In the lab, unstrained AgAlTe2 (I-42d) shows a volume of 29.31 Å³/atom (diffraction). When chalcopyrite silver aluminum telluride (uniaxial strain ε = -0.8% along [110]) is calculated with r2SCAN+SOC, the mean atomic volume is 30.7 Å³ per atom.
When AsNO (P3₂, no. 145) (using the PNO cell parameters) is calculated with DD-RSH-CAM, the calculated energy band gap is 5.26 eV.